Computed values

| crystal | space group | case | method | calculated bandgap [eV] | experiment |
|---|---|---|---|---|---|
| GeSe | I4/m | - | rVV10 | 0.73 | GeSe (orthorhombic, Pnma): band gap 1.16 eV |
| Al2HgSe2Te2 | C2 | - | r2SCAN+rVV10 | 1.47 | - |
| ordered PtIn0.2Al0.8 | P4/mmm | same cell size and shape as Rh5InAl4 | r2SCAN | 0.00 | - |
| AlInZnSe4 | I-4 | - | r2SCAN | 1.97 | - |
| Cs3Fr3H2Cl4 | C2/m | - | r2SCAN | 3.28 | - |
| Te2O2I7Br | P1 | - | HSE06 | 2.10 | - |
| Al2SrB2O7 | R32 | - | PBEsol | 4.70 | - |
| InScSe2 | P63/mmc | +2% (0001) biaxial strain, out-of-plane dimension fixed | evGW@r2SCAN | 0.77 | - |
| CuLa2Ba | P4mm | - | PBEsol | 0.00 | - |
| Hg6Se5Te | P3m1 | on the lattice of Cd6Se5Te | LDA | 0.00 | - |
| fluorite-type In2Au | - | +0.8% [111] uniaxial strain | r2SCAN+SOC | 0.00 | unstrained In2Au (Fm-3m): band gap 0 eV (a metal, no gap) |
| MgY2Rh2 | Immm | at 3 GPa | HSE06 | 0.00 | - |
| ScAl2N3 | P3m1 | at 4 GPa | HSE12 | 4.54 | - |
| cubic ZrCaO3 | Pm-3m | - | LDA | 3.29 | - |
| LaNa2O6I | R-3 | under biaxial strain of +2% in the (11-20) plane | PBEsol | 2.43 | - |
| A15 Nb3Si | Pm-3n | +2% biaxial strain in the (001) plane | HSE06 | 0.00 | unstrained Nb3Si (Pm-3n): band gap 0 eV (a metal, no gap) |